DFT results

## intermetallic CoFe in C2/m, uniaxial [010] strain of +1.5%
SevenNet-0 (machine-learned potential) results
volume: 11.5 Å³ per atom
observed: unstrained CoFe (Pm-3m): volume = 11.66 Å³/atom (diffraction)

## Zr₃O (zirconium oxide) in P6₃22
SevenNet-0 (machine-learned potential) results
volume: 18.3 Å³ per atom
observed: Zr3O (R-3c): volume = 17.83 Å³/atom (diffraction)